- Sr2NiCuP2 (space group P-6m2): rMS-RPBEl theoretical bandgap energy 0.00 eV
- Zr2TiVN4 (space group R3m): HSE03 theoretical bandgap energy 0.00 eV
- In₂TeS (space group #31), (110) surface, 15.6-Å-thick slab: r2SCAN meta-GGA (remark: doubtful) theoretical bandgap energy 1.35 eV
- MgLa₂Y (space group #119), (100) surface, 4.9-Å-thick slab: HSE06 hybrid DFT theoretical bandgap energy 0.00 eV
- TiFeCuAl (space group #216), (110) surface, 4.1-Å-thick slab: r2SCAN meta-GGA theoretical bandgap energy 0.00 eV
- ScFeSi (space group #129), (100) surface, 9.7-Å-thick slab: HSE12s theoretical bandgap energy 0.00 eV
- Hf3Nb3CoSb2 (space group P-62m): HSE06 hybrid DFT theoretical bandgap energy 0.00 eV
- La4AuAg2Ga (space group R-3m), (10-10) surface, 4.6 Å film: r2SCAN meta-GGA theoretical bandgap energy 0.00 eV
- BaPd₂SnSb (space group #11): HSE06 hybrid DFT theoretical bandgap energy 0.00 eV
- WCo₅Al₄ (space group #123): DFT (PBEsol) theoretical bandgap energy 0.00 eV
- TiWGe2Si2 (space group F222): DFT-LDA theoretical bandgap energy 0.00 eV
- Ti₂Se (space group #12), (100) surface, 20.6-Å-thick slab: HSE06 hybrid DFT theoretical bandgap energy 0.00 eV
- W₂CoPt (space group #139), (100) surface, 3.8-Å-thick slab: r2SCAN+rVV10 theoretical bandgap energy 0.00 eV
- Fe₃PdNi₆ (space group #11), (100) surface, 12.6-Å-thick slab: DFT (PBEsol) theoretical bandgap energy 0.00 eV
- K₂SnBr₄ (space group #12): HISS theoretical bandgap energy 3.38 eV
- Ca₂Pd₆Sb₃ (space group #189), (10-10) surface, 6.6-Å-thick slab: v2-sregTM theoretical bandgap energy 0.00 eV
- TlCdInBr₆ (space group #149), (11-20) surface, 10.5-Å-thick slab: HSE06 hybrid DFT theoretical bandgap energy 3.96 eV
- MnP-type NiSi (space group Pnma): HSEsol theoretical bandgap energy 0.00 eV; vs experiment: band gap 0 eV (a metal, no gap)
- CdMn₂Br₆ (space group #162), free-standing 2D crystal, 2 layers thick: BEEF-vdW theoretical bandgap energy 1.90 eV
- Cr₄N (space group #43): HSE06 hybrid DFT theoretical bandgap energy 0.00 eV
- Rh₃Ga (space group #221), (111) surface, 13.1-Å-thick slab: r2SCAN meta-GGA theoretical bandgap energy 0.00 eV
- HfFe4Ge2 (space group P42/mnm), (100) surface, 6.9 Å film: HSE12s theoretical bandgap energy 0.00 eV
- LiCuIn₄AsPS₄ (space group #31): revM11 theoretical bandgap energy 5.82 eV
- BaSr₂CrF₈ (space group #2), (110) surface, 10.6-Å-thick slab: MS1 theoretical bandgap energy 2.88 eV
- TiMoVO6 (space group P42nm), (100) surface, 4.7 Å film: DFT (PBEsol) theoretical bandgap energy 0.00 eV
- K₂NaNbSe₄ (space group #121), (100) surface, 15.9-Å-thick slab: HISS (remark: doubtful: the cells may differ in a second way, such as a distortion that only some of them made, so their differences needn't come from the stated change) theoretical bandgap energy 2.81 eV
- Hf₅CN₄ (space group #12), (100) surface, 4.6-Å-thick slab: HSEsol theoretical bandgap energy 0.00 eV
- Tl2MnCl2Br4 (space group I4/mmm), (101) surface, 17.1 Å film: HISS theoretical bandgap energy 1.31 eV
- Ca₅Ag₄Zn (space group #123), (110) surface, 7.8-Å-thick slab: r2SCAN meta-GGA theoretical bandgap energy 0.00 eV
- Sn₂SSe₃ (space group #8): rVV10 theoretical bandgap energy 0.33 eV
- KLiS (space group #129), (100) surface, 12.8-Å-thick slab: HSE06 hybrid DFT theoretical bandgap energy 3.34 eV
- CuGa₂Te₄ (space group #121), (101) surface, 5.2-Å-thick slab: DFT (PBEsol) theoretical bandgap energy 0.00 eV